Simulation summary

| Formula | Symmetry | System | experimental value | Theory | Remark | Result |
|---|---|---|---|---|---|---|
| KNa2POS3 | Cm | +4.5% biaxial strain in the (001) plane | - | revM06 | - | calculated smallest direct gap 5.967 eV |
| chalcopyrite cadmium silicon arsenide | - | - | band gap 1.55 eV (chalcopyrite, at Γ) | HSE06 | - | calculated smallest direct gap 1.444 eV |
| ordered CaSe0.25Te0.75 | R3m | - | - | HISS | - | calculated smallest direct gap 3.771 eV; hole mass (harmonic mean over directions) 1.574 m_e |
| Zr2PtS6 | P-3m1 | uniaxial strain ε = +2% along [1-100] | - | HSE06+D3 | - | calculated smallest direct gap 1.988 eV; energy relative to the unstrained cell 3.858 meV/atom; uniaxial stress, positive in tension 2.946 GPa |
| ordered Mg0.4Cd0.4Hg0.2Te | Imm2 | (100) plane strained biaxially by -1.6% | - | ωB97X | doubtful: the k-mesh, or the interpolation on it, may be too coarse | calculated smallest direct gap 6.081 eV |
| KCd2GaSe4 | I-4 | - | - | DD-r2SCANH | - | calculated smallest direct gap 1.996 eV |
| ordered In0.75Al0.25As | R3m | - | - | HISS | - | calculated smallest direct gap 1.246 eV |
| LaAlWO6 | P312 | - | - | HISS | - | calculated smallest direct gap 5.340 eV |
| ordered ScTe0.5Se1.5 | P1 | (010) plane strained biaxially by -3% | - | r2SCANh | - | calculated smallest direct gap 1.186 eV |
| YLuV2O8 | I-4m2 | - | - | r2SCAN | - | calculated smallest direct gap 3.330 eV |
| HfSeH2 | R3m | - | - | PBEsol0 | - | calculated smallest direct gap 1.826 eV |
| Mg3Cd2ZnSe6 | P3m1 | - | - | LMBJ | - | calculated smallest direct gap 2.455 eV |
| ZrSi2C3 | Imm2 | (100) plane strained biaxially by -1.2% | - | B3LYP | - | calculated smallest direct gap 1.635 eV |
| Y2Sc2AlN5 | R3m | uniaxial strain ε = +2% along [1-100] | - | GW (G0W0 from r2SCAN) | - | calculated smallest direct gap 1.772 eV |
| rock salt gallium nitride | - | - | GaN (P63mc): band gap 3.39 eV (300 K) | HISS | - | calculated smallest direct gap 5.524 eV |
| zinc oxide (ZnO) | P63mc | (11-20) plane strained biaxially by +0.5% | unstrained ZnO (hexagonal, P63mc): band gap 3.3 eV | HSE06 | - | calculated smallest direct gap 2.377 eV; energy relative to the unstrained cell 0.385 meV/atom; mean in-plane stress, positive in tension 1.033 GPa |
| ordered Sn0.5Ge0.5S0.5Te0.5 | R3m | (0001) plane strained biaxially by +2.4% | - | mTASK | - | calculated smallest direct gap 0.443 eV |
| Ga2AlP3 | P63mc | - | - | WC | - | calculated smallest direct gap 1.568 eV |
| SrTiO3 | P21/m | -1.5% uniaxial strain along [001] | unstrained SrTiO3 (perovskite, Pm-3m): smallest direct gap 3.75 eV (ellipsometry) | HISS | - | calculated smallest direct gap 6.745 eV |
| MgY2Te4 | R-3m | - | - | HSE06+D3 | - | calculated smallest direct gap 2.644 eV |
| Ba3Mg3AsP2H3 | R3 | - | - | HISS | - | calculated smallest direct gap 3.231 eV |
| α-As2Te3 | C2/m | -1% biaxial strain in the (001) plane | unstrained As2Te3 (C2/m): band gap 1.0 eV (298 K) | HSE06+D3 | - | calculated smallest direct gap 0.876 eV; energy relative to the unstrained cell 1.176 meV/atom; mean in-plane stress, positive in tension -0.647 GPa |
| NH4At | Imm2 | (001) plane strained biaxially by +2% | - | LDA+SOC | - | calculated smallest direct gap 1.918 eV |
| Hf3S4Se2 | P3m1 | - | - | LDA | - | calculated smallest direct gap 1.239 eV |
| ordered AlSCl0.5Br0.5 | Cm | (010) in-plane biaxial strain of +2.4%, no out-of-plane cell relaxation | - | r2SCAN+rVV10 | - | calculated smallest direct gap 3.834 eV |
| ordered Cs0.5Rb1.5KAs | P3m1 | P = 2 GPa | - | BEEF-vdW | doubtful: the gap is so narrow that the bands may be crossed or inverted | calculated smallest direct gap 0.260 eV |
| BaAgSeF | P4/nmm | - | - | HSE06 | - | calculated smallest direct gap 2.270 eV |
| NaBC | P-6m2 | - | - | HSE06 | - | calculated smallest direct gap 1.856 eV |
| Na3InP2 | Ibam | -3% biaxial strain in the (001) plane, other dimensions held | unstrained Na3InP2 (P21/c): band gap 1.37 eV (powder, UV-Vis reflectance) | DSH | - | calculated smallest direct gap 1.965 eV |
| ordered Cd0.8Hg0.2Se0.4Te0.6 | R3m | - | - | HSE06 | - | calculated smallest direct gap 0.721 eV |
| Pb4CdSTe4 | R-3m | at 6 GPa | - | HSE06 | - | calculated smallest direct gap 0.863 eV |
| ZrGe3Si2N8 | R-3m | - | - | PBEsol | - | calculated smallest direct gap 1.159 eV |